Computed values

When ordered In1.5Al1.5N2P [P3m1, trigonal] is calculated with r2SCAN, the lattice parameter along the a axis is 3.522 Å and the unit-cell parameter c is 17.84 Å. When W3Ge2Si4 [C2/m] is calculated with PBE, the lattice parameter along the a axis is 12.24 Å, the b lattice parameter is 4.624 Å, the unit-cell parameter c is 4.623 Å, the density is 10.46 g/cm³, the mean nearest-neighbour distance is 2.633 Å and the conventional-cell β is 100.8 deg. When ordered Mg0.25Zn0.75S0.5Se0.5 [P3m1, trigonal] is calculated with PBE, the lattice parameter along the a axis is 3.989 Å, the unit-cell parameter c is 13.12 Å, the density is 4.066 g/cm³, the mean nearest-neighbour distance is 2.427 Å and the minimum atomic pair distance r_min is 2.362 Å. We ran PBEsol on Ru2CoAl3 [Cmmm, orthorhombic] and found that its lattice parameter along the a axis is 4.132 Å, its b lattice parameter is 12.38 Å, its unit-cell parameter c is 2.961 Å, its density is 7.498 g/cm³, its mean nearest-neighbour distance is 2.513 Å and its minimum atomic pair distance r_min is 2.512 Å. We ran PBE on Si at the Al position (site 3 of 7) in Ti4NiAl11 [P4mm, tetragonal] (doped with 4.55% silicon) and found that its lattice parameter along the a axis is 3.882 Å, its unit-cell parameter c is 16.34 Å, its average bond length at the dopant site (12 nearest neighbors) is 2.794 Å and its change in cell volume per atom is -0.707 %. We ran PBE on Al3PAs2 [P3m1] and found that its lattice parameter along the a axis is 3.999 Å, its unit-cell parameter c is 9.796 Å, its density is 3.204 g/cm³, its mean nearest-neighbour distance is 2.431 Å and its minimum atomic pair distance r_min is 2.387 Å. We ran PBE on LaLuO2S [P3m1, trigonal] (with +1.5% equibiaxial strain parallel to (0001) in the ordered crystal's frame) and found that its lattice parameter along the a axis is 4.024 Å and its unit-cell parameter c is 7.902 Å. We ran PBEsol on Mo at the Ta position (site 2 of 4) in ordered Ta0.5Nb0.5As0.25P0.75 [Cm, monoclinic] (doped with 25% molybdenum) and found that its lattice parameter along the a axis is 11.78 Å, its b lattice parameter is 3.336 Å, its unit-cell parameter c is 13.34 Å, its average bond length at the dopant site (6 nearest neighbors) is 2.515 Å and its change in cell volume per atom is -1.057 %. We ran PBEsol on ordered Mg0.75Zn0.25S [Cmmm, orthorhombic] and found that its lattice parameter along the a axis is 7.263 Å, its b lattice parameter is 10.30 Å, its unit-cell parameter c is 3.634 Å, its density is 3.257 g/cm³, its mean nearest-neighbour distance is 2.555 Å and its mean nearest-neighbour (NN) distance of sulfur for a coordination number of 6 is 2.571 Å. When TaN [P6_3/mmc, hexagonal] is calculated with PBE, the lattice parameter along the a axis is 2.918 Å, the unit-cell parameter c is 5.913 Å, the density is 14.84 g/cm³, the mean nearest-neighbour distance is 2.242 Å and the minimum atomic pair distance r_min is 2.242 Å. When it is measured, a = 3.048, c = 4.918 Å (diffraction). When TaN (hexagonal, P-62m) is measured, the density is 14.1 g/cm³ (directly measured, not X-ray density). When Ge at the Al position in BaAlSiH [P3m1, trigonal] (+0.5% biaxial strain in the (0001) plane (indexed on the ordered cell), 1 in 9) is calculated with PBE, the lattice parameter along the a axis is 4.350 Å, the unit-cell parameter c is 5.189 Å and the change in cell volume per atom is 0.062 %. When Nb substituting for Mo (site 1 of 2) in MoN [P63/mmc] (under -0.8% of biaxial strain in the (0001) plane, 1 in 16) is calculated with PBEsol, the lattice parameter along the a axis is 2.809 Å, the unit-cell parameter c is 11.38 Å, the average bond length at the dopant site (6 nearest neighbors) is 2.141 Å and the change in cell volume per atom is 0.206 %. We ran PBEsol on NiAg2Cu2Al5 [Cm] and found that its lattice parameter along the a axis is 12.13 Å, its b lattice parameter is 4.079 Å and its unit-cell parameter c is 7.181 Å. When Ga at the Sc position in layered hexagonal ScN (on 1 of 16 sublattice sites) is calculated with PBEsol, the lattice parameter along the a axis is 3.671 Å, the unit-cell parameter c is 4.457 Å, the average bond length at the dopant site (5 nearest neighbors) is 2.136 Å and the change in cell volume per atom is -0.983 %. When Pb substituting for Ga in GaAlN2 [P3m1] (1 in 9) is calculated with PBE, the lattice parameter along the a axis is 3.200 Å, the unit-cell parameter c is 5.222 Å, the average bond length at the dopant site (4 nearest neighbors) is 2.258 Å and the change in cell volume per atom is 3.382 %. We ran PBEsol on Zr at the Ta position in Hf3TaC4 [P4/mmm, tetragonal] (on 1 of 4 sublattice sites) and found that its lattice parameter along the a axis is 3.237 Å, its unit-cell parameter c is 9.142 Å, its average bond length at the dopant site (6 nearest neighbors) is 2.317 Å and its change in cell volume per atom is 0.997 %.